Computed values

compound	space group	system	experiment	method	remark	result
BeZnS2	Pmn21, no. 31	(100)-oriented surface, 10.8 Å film	-	SCAN	-	ionization potential (IP) 6.55 eV
Cd4ZnSTe4	Cm, no. 8	neutral tellurium monovacancy (site 2 of 4), 30-atom cell, from the pure elements	-	SevenNet-l3i5 (machine-learned potential)	-	ΔE_f 2.21 eV
Ag4AlInGa2S8	C2/m, no. 12	-	-	DFT-PBEsol	-	hole effective mass (harmonic mean over directions) 0.741 m_0; Ag2InGaS4–Ag2AlGaS4 mixing energy (P-3m1 endmembers as reference) 0.943 meV/atom
Lu2S2Te	Immm	-	-	DFT-PBEsol	doubtful: it relaxed to a cell whose proportions differ from the given one's by over 8%	bulk elastic modulus 51 GPa
alpha′-aluminum hydride	-	aluminum-site zinc (site 1 of 2), 1 in 18	-	MACE-MPA-0+D3(BJ) (machine-learned potential)	-	substitution energy E_sub 1.44 eV
Sr2AuIn3	Cm, no. 8	(010)-oriented surface, 4.9 Å film	-	DFT (r2SCAN)	-	DOS within ~0.2 eV of E_F 0.714 states/eV per atom
Mg4IrRh3	R-3m	Cd substituting for Mg (next to 3 Ir and 5 Rh), 1 in 16	-	DFT (LDA)	doubtful: it includes the strain energy of another functional's geometry	substitution energy E_sub 0.93 eV
Sr3VN3	Cmcm, no. 63	neutral nitrogen monovacancy (site 1 of 2), 28-atom cell	-	DFT-PBEsol	doubtful: differences from other cells or methods may come from unequal k-meshes, smearings or other settings	maximum site-projected spin moment 0.573 Bohr magnetons
Pd5Te	Cmmm, no. 65	neutral palladium monovacancy (site 1 of 3), 36-atom cell, Pd-rich	-	DFT (r2SCAN)	-	ΔE_f 0.08 eV
LaCoN3	P-1, no. 2	(100)-oriented surface, 4.0 Å film	-	hybrid DFT (HSE06)	-	electron affinity (EA) 2.21 eV
Gd2SiO5	P21/c	Al substituting for Si, 1 in 4	undoped Gd2SiO5 (P21/c): band gap 5.95 eV	DFT (r2SCAN)	-	calculated maximum bandgap in the neighbourhood of the Fermi energy 3.843 eV; calculated highest occupied to lowest unoccupied eigenvalue gap 0.664 eV
AgCuZn2	I-4m2, no. 119	(100)-oriented surface, 5.6 Å film	-	SCAN+rVV10	-	work function Φ 4.48 eV
InAlSe2	P-1	(010) surface, 15.1 Å film	-	DFT-PBEsol	-	surface energy 0.17 J m-2
Sr3CoC3N3	P63/m, no. 176	(0001)-oriented surface, 5.3 Å film	-	GAM	-	ionization potential (IP) 2.34 eV
Nb3WMo2	Cm, no. 8	-	-	HISS	-	DOS within ~0.2 eV of E_F 0.535 states/eV per atom
Nb4O5	P42/nmc	Se substituting for O (site 1 of 2), 1 in 20	-	HSE12	-	DOS within ~0.4 eV of E_F 0.141 states/eV per atom
gallium niobate	P2/c, no. 13	(001)-oriented surface, 7.4 Å film	-	HISS+SOC	-	calculated minimum direct energy gap 5.056 eV
AuSb2F12	P-1, no. 2	neutral copper interstitial, 30-atom cell, from the pure elements	-	rVV10	doubtful: a missing or small moment may come from starting with too little spin, or none	ΔE_f -0.86 eV
CrFe5Ni6	C2/m, no. 12	neutral antisite nickel on the iron sublattice (next to 4 Fe and 8 Ni), 24-atom cell	-	DFT (r2SCAN)	-	DOS within ~0.4 eV of E_F 0.747 states/eV per atom; electron spin polarization in an energy window around E_F -26.96 %; total spin magnetic moment of the cell 40.24 Bohr magnetons; maximum site-projected spin moment 3.105 Bohr magnetons
InAl7N8	Pm, no. 6	nitrogen-site arsenic (site 5 of 8), 1 in 16	-	PBEsol+D3(BJ)	doubtful: it includes the strain energy of another functional's geometry	substitution energy E_sub 5.93 eV
Ca3Ag6Sn5Si	Fmm2	-	-	PET-MAD-S 1.6 (machine-learned potential)	-	heat of formation -0.29 eV/atom
Ru4Pt	P63/mmc, no. 194	-	-	hybrid DFT (HSE06)	-	DOS within ~0.4 eV of E_F 0.735 states/eV per atom; modulus of rigidity (Hill average) 152.7 GPa; E_Hill 398.2 GPa; elastic stiffness constant C11 577.1 GPa; elastic stiffness constant C12 239.2 GPa; elastic stiffness constant C13 202.2 GPa
IrRh2	-	thin (001)-oriented layer, about 11 Å thick, with Cu for the outermost Ir	-	DFT (r2SCAN)	-	work function Φ 4.92 eV
Ca8Rh	Fm-3m	(111) surface, 6.4 Å film	-	r²SCAN+SOC	doubtful	DOS within ~0.2 eV of E_F 0.863 states/eV per atom
Fe3O4	Amm2	Ca substituting for Fe (site 1 of 2), 1 in 18	-	DFT (r2SCAN)	-	substitution energy E_sub -3.81 eV
MgCu2SiS4	I-42m, no. 121	-	-	DFT (LDA)	-	electron band mass 0.23 m_0
Ti5Ga2C3	R-3m, no. 166	neutral titanium monovacancy (site 1 of 3), 40-atom cell	-	DFT (r2SCAN)	-	mean outward displacement of first-shell atoms from the defect site 0.092 Å; maximum change in position of a host atom 0.093 Å
hafnon (hafnium silicate)	-	(110)-oriented surface, 7.0 Å film	-	DFT (r2SCAN)	-	ionization potential (IP) 8.20 eV
SrV3O7	Pmmn	Fe substituting for V (10-fold site), 8.33% Fe	-	hybrid DFT (HSE06)	-	calculated maximum bandgap in the neighbourhood of the Fermi energy 2.041 eV; calculated highest occupied to lowest unoccupied eigenvalue gap 2.041 eV; total spin magnetic moment of the cell 15 Bohr magnetons; maximum site-projected spin moment 3.721 Bohr magnetons
Ti5Te4	I4/m, no. 87	-	-	MACE-MPA-0 (machine-learned potential)	-	heat of formation -0.71 eV/atom
Zr2TaSiC4	P3m1, no. 156	(11-20)-oriented surface, 8.5 Å film	-	DFT (r2SCAN)	-	surface energy 1.56 J m-2
LaScVAsO8	I-4m2	-	-	DFT-PBEsol	doubtful	hole effective mass (harmonic mean over directions) 1.737 m_0